{"compound": "BaSbF7", "space_group": "P-1", "method": "r2SCAN", "V/N [Å³ per atom]": 14.8}
{"compound": "bismuth orthoborate", "space_group": "P21/c", "method": "r2SCAN", "V/N [Å³ per atom]": 13.1, "experiment": "volume 13.07 Å³/atom (diffraction)"}
{"compound": "MnTi2S6", "space_group": "P-3m1", "method": "r2SCAN+rVV10", "V/N [Å³ per atom]": 18.9}
{"compound": "CrGaLa3S7", "space_group": "P63", "method": "r2SCAN", "V/N [Å³ per atom]": 22.9}
{"compound": "BeZnGe2N4", "space_group": "I-4", "method": "r2SCAN", "V/N [Å³ per atom]": 10.2}
{"compound": "MgSb2O6", "space_group": "P42/mnm", "method": "r2SCAN", "V/N [Å³ per atom]": 11.2, "experiment": "volume 10.97 Å³/atom (diffraction)"}
{"compound": "Cu2Li3O4", "space_group": "C2/m", "method": "r2SCAN", "V/N [Å³ per atom]": 9.7, "experiment": "volume 9.74 Å³/atom (diffraction)"}
{"compound": "GaZn3GdBaO7", "space_group": "P63mc", "method": "r2SCAN", "V/N [Å³ per atom]": 14.0}
{"compound": "triclinic bikitaite (LiAlSi2O6·H2O)", "method": "r2SCAN", "V/N [Å³ per atom]": 11.3}
{"compound": "GaZnON", "space_group": "Pmc21", "method": "r2SCAN", "V/N [Å³ per atom]": 11.6}
{"compound": "IrY3O7", "space_group": "Cmcm", "method": "r2SCAN", "V/N [Å³ per atom]": 12.9}
{"compound": "Nb3Ru", "space_group": "Pm-3n", "method": "r2SCAN", "V/N [Å³ per atom]": 17.0}
{"compound": "SmKP2S6", "space_group": "P21", "method": "r2SCAN", "V/N [Å³ per atom]": 24.4}
{"compound": "GaNa3S3", "space_group": "P21/c", "method": "r2SCAN", "V/N [Å³ per atom]": 22.4}
{"compound": "Ga4MnZnS8", "space_group": "P-4", "method": "r2SCAN", "V/N [Å³ per atom]": 21.4}
{"compound": "NbTiCrO6", "space_group": "P42nm", "method": "r2SCAN+U", "V/N [Å³ per atom]": 10.7}
{"compound": "AgTi3S6", "space_group": "P-31c", "method": "r2SCAN", "V/N [Å³ per atom]": 19.6}
{"compound": "GaBiS3", "space_group": "Ama2", "method": "r2SCAN+rVV10", "V/N [Å³ per atom]": 25.6}
{"compound": "MnAgTeO6", "space_group": "P-31c", "method": "r2SCAN", "V/N [Å³ per atom]": 11.7}
{"compound": "CrWO3", "space_group": "P21/c", "method": "r2SCAN+U", "V/N [Å³ per atom]": 11.2}
{"compound": "GaFeMnO4", "space_group": "Imma", "method": "r2SCAN+U", "V/N [Å³ per atom]": 10.9}
{"compound": "Aurivillius-phase W2Bi2O9", "space_group": "Pbcn", "method": "r2SCAN", "V/N [Å³ per atom]": 13.6, "experiment": "volume 13.41 Å³/atom (298 K, diffraction)"}
{"compound": "VNaRb2F6", "space_group": "R-3m", "method": "r2SCAN+U", "V/N [Å³ per atom]": 15.1, "experiment": "VNaRb2F6 (Fm-3m): volume 15.18 Å³/atom (diffraction)"}
{"compound": "Cr4AlNiS8", "space_group": "F-43m", "method": "r2SCAN", "V/N [Å³ per atom]": 17.3}